Task: estimate the rSCAN result for B2 NbRu (Pm-3m).
Answer: mean atomic volume 16 Å^3/atom
As measured, NbRu (Pm-3m) has a volume of 16.14 Å³/atom (diffraction).

Task: estimate the PET-OMat-S (machine-learned potential) result for Sb2GaN3 (Cm).
Answer: mean atomic volume 17 Å^3/atom

Task: estimate the PBEsol result for Ba2ZrTiO6 (P4/mmm) (+2.4% uniaxial strain along [001]).
Answer: mean atomic volume 14 Å^3/atom

Task: estimate the PBEsol result for Ba2ZrRuO6 (Fm-3m).
Answer: mean atomic volume 13 Å^3/atom

Task: estimate the r²SCAN result for Ge₂Sb₂Se₅ (Cm).
Answer: mean atomic volume 27 Å^3/atom

Task: estimate the PBE result for SnGeSiO₆ (P2).
Answer: mean atomic volume 18 Å^3/atom

Q: What does PBE give for Ag₂ZnSnH₈ (P3m1)?
A: The mean atomic volume is 15 Å^3/atom.

Task: estimate the r²SCAN result for Nb₄As₃P (P1) (ordered, space group P1, 50% unlike pairs).
Answer: mean atomic volume 17 Å^3/atom

Q: What does LDA give for TiB (Pnma) ((001) in-plane biaxial strain of +0.5%)?
A: The mean atomic volume is 10 Å^3/atom.
Experimentally, unstrained TiB (Pnma) has a volume of 10.67 Å³/atom (diffraction).

Q: What does revPBE give for NiAuMg₂ (P4/mmm)?
A: The mean atomic volume is 17 Å^3/atom.

Q: What does LDA give for CrMnV₂O₇ (C2)?
A: The mean atomic volume is 11 Å^3/atom.

Task: estimate the PBE result for Sr₂SbVO₆ (Pm) ([100] axis strained uniaxially by -1%).
Answer: mean atomic volume 16 Å^3/atom